Calculated properties

An isolated sheet of GaTiCl6 was studied in DFT-PBEsol, where its ionization potential (IP) equals 5.45 eV. Within hybrid DFT (HSE06), a (11-20) slab of Si-XII (7.0 Å film, hydrogen-capped) is found to have an ionization potential (IP) of 5.24 eV. Within DFT (LDA), a (11-20) slab of InNaF4 in R-3m, No. 166 (3.9 Å film) is found to have an ionization potential (IP) of 8.82 eV. Within r2SCAN+D3(BJ), an isolated sheet of γ-InSe (2 layers) is found to have an ionization potential (IP) of 5.91 eV. A (11-20) slab of ScInCu2O4 in P-3m1, No. 164 (8.1 Å film) was studied in r2SCAN+D3(BJ), where its ionization potential (IP) equals 4.31 eV. A (1 1 0) slab of zinc-blende Si0.5Ge0.5 (11.7 Å film, hydrogen-capped) was studied in HSE06@PBE, where its ionization potential (IP) equals 4.77 eV. An isolated sheet of MgP2SnS6 was studied in rSCAN, where its ionization potential (IP) equals 5.96 eV. A (0001) slab of SnO2 in P3121, No. 152 (6.3 Å film) was studied in DFT-PBE, where its ionization potential (IP) equals 7.95 eV. Experiment gives SnO2 (rutile, P42/mnm) an ionisation energy of 8.5 eV. A (11-20) slab of ordered ZnS0.5Se0.5 in P3m1, No. 156 (7.9 Å film) was studied in DFT (LDA), where its ionization potential (IP) equals 6.25 eV. A (0 0 1) slab of pyrite-type CdSe2 in Pa-3, No. 205 (13.5 Å film) was studied in DFT-PBE, where its ionization potential (IP) equals 4.96 eV. Within hybrid DFT (HSE06), the (110) surface of CdO in F-43m (10.9 Å film) is found to have an ionization potential (IP) of 6.60 eV. Within hybrid DFT (HSE06), a (11-20) slab of ordered Sc0.5Ga0.5N in P3m1, No. 156 (8.5 Å film) is found to have an ionization potential (IP) of 5.00 eV. The (100) surface of SnGeO4 in P-421m (4.7 Å film) was studied in DFT-PBE, where its ionization potential (IP) equals 7.87 eV. The (010) surface of HfZrO4 in Pmmn (5.4 Å film) was studied in DFT-PBEsol, where its ionization potential (IP) equals 4.69 eV. Within SCAN, a (1 0 0) slab of BeLiAs in P4/nmm, No. 129 (7.5 Å film) is found to have an ionization potential (IP) of 4.26 eV. Within HSE06+D4, a (11-20) slab of ZnHg2S2Se in P3m1, No. 156 (6.2 Å film) is found to have an ionization potential (IP) of 6.23 eV. Within DFT-PBEsol, a (0001) slab of ilmenite TiMgO3 (9.2 Å film) is found to have an ionization potential (IP) of 5.98 eV. Within DFT-PBE, the (11-20) surface of Ga3Al2As5 in R3m (6.1 Å film) is found to have an ionization potential (IP) of 5.16 eV. Within PBE+D3(BJ), a (1 0 0) slab of ordered AlP0.8As0.2 in Imm2, No. 44 (3.9 Å film) is found to have an ionization potential (IP) of 5.96 eV. Within DFT-PBE, a (11-20) slab of SnGe2SeTe2 in P3m1, No. 156 (4.2 Å film) is found to have an ionization potential (IP) of 4.76 eV. An isolated sheet of PtS2 was studied in DFT-PBE, where its ionization potential (IP) equals 6.36 eV. The (11-20) surface of ZrSiC2 in R3m (6.6 Å film) was studied in hybrid DFT (HSE06), where its ionization potential (IP) equals 3.96 eV. Within optB88-vdW, a (001) film of Sr2PdO3 (about 13 Å thick, with Ba for the outermost Sr) is found to have an ionization potential (IP) of 2.07 eV. An isolated sheet of Hf3Se5S in P31m, No. 157 (2 layers) was studied in rSCAN, where its ionization potential (IP) equals 6.03 eV.